r2SCAN meta-GGA gives CuS4SnTi (space group Imma, orthorhombic) a density of 4.35 g cm⁻³, a decomposition energy (negative if stable) of 21 meV per atom, a cohesive energy E_c of 4.27 eV/atom and an electronic density of states at the Fermi level N(E_F) of 0.28 per eV per atom.
r2SCAN meta-GGA predicts that Li5CuO3 (space group Cmme) has a theoretical E_gap of 2.35 eV.
PBEsol against the same mixture gives Ba2BiNdO6 (space group P21/c, monoclinic) (compare: mixture) a PBEsol energy relative to the mixture of competing phases of -59 meV per atom.
DFT (PBE) gives Ir3La (space group R-3m, rhombohedral) a density of 15.79 g cm⁻³, a decomposition energy (negative if stable) of 10 meV per atom, a cohesive energy E_c of 7.08 eV/atom and an electronic density of states at the Fermi level N(E_F) of 0.93 per eV per atom.
r²SCAN+rVV10 predicts that Eu4Sb2O (space group I4/mmm) has a density of 7.36 g cm⁻³, a decomposition energy (negative if stable) of -49 meV per atom, a cohesive energy E_c of 4.42 eV/atom and an electronic density of states at the Fermi level N(E_F) of 0.08 per eV per atom.
DFT (PBEsol) predicts that Cu2Fe2S2SeTe (space group C2, monoclinic) has a net magnetization of 0.00 μ_B/atom.
DFT (PBE) gives Ti2OsPd (space group Fm-3m) a formation energy of -0.55 eV/atom.
r2SCAN meta-GGA predicts that NaAgSe (space group F-43m) has a density of 5.07 g cm⁻³, a decomposition energy (negative if stable) of 56 meV per atom and a cohesive energy E_c of 2.85 eV/atom.
r²SCAN+rVV10 predicts that Pd5Br2Cl8 (space group C2/m) has a density of 4.59 g cm⁻³, a decomposition energy (negative if stable) of 41 meV per atom and a cohesive energy E_c of 2.99 eV/atom.
DFT (PBE) gives EuRu4B4 (space group P42/nmc) an average volume per atom of 11.9 Å³/atom.
HSE06 hybrid DFT gives BaB2O3F2 (space group C2) a theoretical E_gap of 8.17 eV.
r²SCAN+rVV10 predicts that Ba5In4Te4S7 (space group Imm2) has an average volume per atom of 31.6 Å³/atom. In experiments on Ba5In4Te4S7 (Imm2), the volume is 31.43 Å³/atom (293 K, diffraction).
r2SCAN meta-GGA gives Ge2LaPt2 (space group P4/nmm, tetragonal) (spin-paired calculation) a density of 11.50 g cm⁻³, a cohesive energy E_c of 5.64 eV/atom and an electronic density of states at the Fermi level N(E_F) of 0.531 per eV per atom.
r²SCAN+U gives cesium hexafluorocobaltate(IV) (space group Fm-3m, cubic) an average volume per atom of 19.6 Å³/atom. As measured, it has a volume of 19.68 Å³/atom (diffraction).
r²SCAN+rVV10 predicts that As2Cd2Ra (space group Pnma, orthorhombic) has a density of 7.22 g cm⁻³, a decomposition energy (negative if stable) of -87 meV per atom and a cohesive energy E_c of 2.83 eV/atom.
r²SCAN+rVV10 gives Br6PbPt (space group I-4, tetragonal) a formation energy of -0.57 eV/atom.
HSE06 hybrid DFT predicts that rubidium hexafluoroniobate (space group Fm-3m, cubic) has a theoretical direct gap E_g^dir of 7.77 eV.
r²SCAN+rVV10 gives tetragonal LiO2Y (space group I41/amd, tetragonal) a formation energy of -3.18 eV/atom.
DFT (PBEsol) gives AsSU (space group P4/nmm, tetragonal) an average volume per atom of 19.1 Å³/atom. In experiments on it, the volume is 20.41 Å³/atom (diffraction).
r²SCAN+U predicts that CaO5V2 (space group Pmmn, orthorhombic) has a theoretical direct gap E_g^dir of 1.71 eV.
r²SCAN+rVV10 gives Co2O6RbTe (space group R3, rhombohedral) a shear modulus G of 24 GPa and a tensile modulus of 61 GPa.
r2SCAN meta-GGA gives O8P2Ra3 (space group R-3m, rhombohedral) a net magnetization of 0.00 μ_B/atom.
r2SCAN meta-GGA gives Cm2Zr3O9 (space group P1) a highest magnetic moment on any atom of 6.31 μ_B, a spontaneous magnetization of 0.00 T and a lowest energy among non-FM spin configurations, referenced to FM of -12 meV per magnetic atom.
r2SCAN meta-GGA gives ReSiTa (space group P-62m, hexagonal) a density of 14.84 g cm⁻³, a decomposition energy (negative if stable) of 22 meV per atom, a cohesive energy E_c of 7.25 eV/atom and an electronic density of states at the Fermi level N(E_F) of 0.73 per eV per atom.
a study of an altermagnet's splitting in HSE06 (with r²SCAN's k-mesh correction) gives Cu2Mn2SiTe5 (space group C2, monoclinic) a HSE06-calculated average altermagnetic (AM) splitting of opposite-spin bands of 0.029 eV.
r2SCAN meta-GGA predicts that Ca2S4SnSr (space group Pmn21, orthorhombic) has a net magnetization of 0.00 μ_B/atom.
DFT (PBE) gives PtSc2 (space group Fddd, orthorhombic) an average volume per atom of 20.8 Å³/atom. As measured, PtSc2 (Pnma) has a volume of 20.24 Å³/atom (diffraction).
HSE06 hybrid DFT predicts that Ba2Sr(O2)3 (space group Immm) has an average volume per atom of 15.7 Å³/atom.
r2SCAN meta-GGA gives NaBC4N4 (space group Fd-3m) a density of 1.12 g cm⁻³, a decomposition energy (negative if stable) of 437 meV per atom and a cohesive energy E_c of 5.68 eV/atom. As measured, it has a density of 1.15 g/cm³ (cubic, single crystal, calculated from X-ray cell).
r2SCAN meta-GGA gives CeFe2Si2 (space group I4/mmm, tetragonal) a density of 6.22 g cm⁻³, a cohesive energy E_c of 5.04 eV/atom and an electronic density of states at the Fermi level N(E_F) of 0.53 per eV per atom.
r2SCAN meta-GGA gives AlOs2W (space group Fm-3m, cubic) a theoretical E_gap of 0.00 eV.
DFT (PBE) gives CsF5Si (space group Cmc21, orthorhombic) a net magnetization of 0.00 μ_B/atom.